Calculated properties

compound; space group; case; method; remark; result; expt.
4H-SnS2; -; isolated sheet, layer count 1; LDA; -; E_vac − E_CBM 5.40 eV; SnS2 (P-3m1): electron affinity 4.2 eV
InAl3O6; R3; Ga substituting for Al (site 1 of 3), 1 in 12; PBE; -; "lattice constant a 5.020 Å; unit cell dimension c 13.47 Å; avg. dopant–NN distance (6 neighbors) 2.018 Å; relative change in mean atomic volume 0.701 %"; -
TiGeO4; No. 88; neutral Ge-site vacancy, 24-atom cell, μi = μi(pure element); r2SCAN; doubtful: it includes the strain energy of another functional's geometry; defect formation enthalpy ΔHf 10.69 eV; -
Li3Ga2AlS6; No. 12; -; WC; doubtful; electron effective mass m* 0.49 m_0; -
Cu3Au-type TiZn3; -; -; PET-MAD-S 1.6 (machine-learned potential); -; V/N 14.5 Å³/atom; volume 15.20 Å³/atom (diffraction)
WCrSi4; Cmmm; (100) surface, 6.6 Å film; PBE; doubtful; DOS within ~0.2 eV of EF 0.725 states/eV per atom; -
α-Ti; No. 194; neutral monovacancy, 36-atom cell, μi = μi(pure element); PBE; -; defect formation enthalpy ΔHf 2.10 eV; Ti (P63/mmc): vacancy formation energy 1.27 eV
Ru2Si; No. 62; (001) face, 11.1 Å slab; PBE; -; DOS within ~0.2 eV of EF 0.825 states/eV per atom; -
Sr3ZrHf2O9; Cmmm; -; HSE06@PBE; -; calculated Eg 5.44 eV; -
wurtzite ZnO; P63mc; -; PBE0; -; "calculated widest gap in the density of states around EF 3.222 eV; calculated energy separation between the highest filled and lowest empty states 3.222 eV"; band gap 3.3 eV (adamantine, 300 K)
Si2CN4; Aea2; (100) surface, 8.3 Å film; PET-MAD-S 1.6+D3(BJ) (machine-learned potential); -; E_surf 1.51 J/m^2; -
MoAlB MAB phase; No. 63; -; PBEsol; -; DOS within ~0.4 eV of EF 0.238 states/eV per atom; -
Zn2TeSe; P-4m2; As substituting for Se, 1 in 8; PET-OMAD-S (machine-learned potential); -; substitution energy 1.47 eV; -
1T-TaS2; -; Br incorporated on the S sublattice, substituted fraction x = 1/18; r2SCAN+D3(BJ); -; substitution energy -0.31 eV; -
CuAg3; No. 221; -; PBEsol; -; "DOS within ~0.4 eV of EF 0.294 states/eV per atom; polycrystalline shear modulus in the Voigt-Reuss-Hill approximation 43.34 GPa; aggregate Young's modulus Y (VRH) 116.9 GPa; enthalpy of mixing ΔH_mix with respect to pure Fm-3m silver and Fm-3m copper 75.60 meV atom⁻¹; Poisson's ratio (Hill) 0.349; aggregate compressional wave velocity VP 4.231 km/s"; -
PdNiSi2; No. 31; (010) face, 16.1 Å slab; RPBE; -; electron work function 4.65 eV; -